When SiO2 [P6322] (+1.6% uniaxial strain along [0001]) is calculated with PET-OMAD-S (machine-learned potential), the energy relative to the unstrained cell is 2.637 meV/atom and the uniaxial stress, positive in tension is 3.331 GPa. When SrRu2O6 [P-31m] (-0.8% biaxial strain in the (10-10) plane) is calculated with GAM, the volume is 14.0 Å³ per atom. We ran SCAN on YNiHgGe2 [I-4m2] and found that its volume is 18.3 Å³ per atom. When Ta7Pt [I4/mmm] (-0.5% uniaxial strain along [100]) is calculated with r2SCAN, the lattice constant c is 13.18 Å, the density is 17.37 g/cm³, the mean distance to the nearest neighbour is 2.805 Å, the shortest distance from Pt to its first shell of neighbours is 2.827 Å, the longest distance from Pt to its first shell of neighbours is 2.838 Å and the mean transverse strain is 0.171 %. As measured, RbLiBr2 (Cmcm) at ambient pressure has a volume of 31.56 Å³/atom (diffraction). We ran WC on RbLiBr2 [Immm] (at 6 GPa) and found that its volume is 24.8 Å³ per atom. We ran TM on YCr2SiP [I4mm] (remark: not the ground state) and found that its volume is 15.0 Å³ per atom. When BAs (zincblende, F-43m) is measured, the band gap is 1.83 eV (single crystal, UV-Vis transmission). When w-BAs is calculated with HSE06, the calculated band gap is 1.82 eV. When Pb2CuAuO4 [P4/mmm] is calculated with r2SCAN, the energy of formation is -0.74 eV per atom. When half-Heusler TiPtSn is calculated with DD-RSH-CAM, the calculated band gap is 1.04 eV. We ran r2SCAN on ZrTi2VGe2 [P4mm] and found that its density of states within about 0.2 eV of the Fermi level is 0.869 states/eV per atom, its Drude plasma energy (mean over directions) is 3.532 eV, its Drude plasma energy (in the basal plane) is 3.972 eV, its Drude plasma energy (along c) is 2.423 eV, its resistivity times mean free path, ρλ (mean over directions) is 12.05 10⁻¹⁶ Ω m² and its resistivity times mean free path, ρλ (in the basal plane) is 10.02 10⁻¹⁶ Ω m². We ran r2SCAN+D4 on SrLuAgS3 [Cmcm] and found that its mean electronic relative permittivity is 5.867 and its long-wavelength refractive index (mean over directions) is 2.422. When HgBeZn2S2Se2 [P2] (+4.5% shear strain between [001] and [010]) is calculated with evGW@r2SCAN, the calculated smallest direct gap is 2.405 eV. When RbScSe2 [R-3m] is calculated with PBEsol, the static permittivity is 15.1. We ran HISS on Hf2GaN [P63/mmc] (+0.5% uniaxial strain along [1-100]) and found that its density of states within about 0.2 eV of the Fermi level is 0.255 states/eV per atom, its energy relative to the unstrained cell is 0.346 meV/atom and its uniaxial stress, positive in tension is 1.412 GPa. When MgCdZnSe3 [Imm2] is calculated with r2SCAN, the mean electron mass is 0.15 electron masses. We ran PBEsol on Mg2Ni4As3P [Amm2] (remark: doubtful: the cell and its end members may not have kept one structure) and found that its energy of mixing from MgNi2P2 and MgNi2As2 in the I4/mmm structure is -0.808 meV/atom.